[TPSS] C15 ZrV2 (Fd-3m): average volume per atom = 16.1 Å^3/atom; vs observed: volume 17.15 Å³/atom (diffraction)
[LDA (VWN)] ScInN2 (R-3m, No. 166): electron band mass = 0.70 m₀
[DFT (PBEsol)] Zn4SeTe3 (P3m1) (remark: without LO-TO splitting): highest-frequency Γ mode without LO–TO splitting = 221 cm^-1
[DFT (PBEsol)] Si2CGe (I-42d, No. 122), (100) plane strained biaxially by +1.5%: lattice constant c = 9.763 Å, mass density = 3.848 g/cm3, avg. NN distance rNN = 2.059 Å, smallest first-neighbour distance of germanium = 2.374 Å, largest Ge–ligand distance in the first coordination shell = 2.379 Å, strain perpendicular to the (100) plane = -1.141 %
[DFT (r2SCAN)] MnPdGe (P-62m, No. 189), nonmagnetic calculation: near-Fermi-level density of states (DOS, window half-width ≈ 0.4 eV) = 1.277 states/eV per atom, E − EFM (FM-initialized reference) = 2118 meV per Mn atom
[Tersoff (force field)] Ge5Si9 (R3m, No. 160): single-crystal elastic constant C44 = 49.42 GPa, ν_VRH = 0.245, estimated Vickers hardness (empirical correlation) = 8.312 GPa, aggregate compressional wave velocity VP = 6.827 km/s, polycrystalline shear wave velocity = 3.969 km/s, θD from the mean sound velocity = 475.9 K
[DFT (PBE)] SiGe (P-6m2, No. 187), ε_biax = -1.5% in the (10-10) plane, all other strains zero: avg. NN distance rNN = 2.377 Å, smallest first-neighbour distance of germanium = 2.400 Å, largest Ge–ligand distance in the first coordination shell = 2.467 Å
[rigid-ion Morse (force field)] BaCaTiO4 (I4mm, No. 107): minimum optical phonon frequency ω_min at the Γ point (imaginary modes negative) = 92.06 cm^-1
[DFT (r2SCAN)] gamma-copper(I) bromide (F-43m, No. 216), ε_biax = +2% in the (111) plane, all other strains zero (remark: without LO-TO splitting): highest-frequency Γ mode without LO–TO splitting = 114 cm^-1; vs observed: unstrained CuBr (F-43m): highest zone-centre phonon 135 cm⁻¹ (77 K, inelastic neutron scattering)
[DFT (PBE)] TlAl2P3 (I-4m2): average volume per atom = 23.0 Å^3/atom
[BLYP] tin monosulfide, two-dimensional structure, in-plane strain: -0.75%, biaxial: valence band maximum below the vacuum level = 4.11 eV
[DFT (r2SCAN)] Hf4AlN3 (P63/mmc): average volume per atom = 13.6 Å^3/atom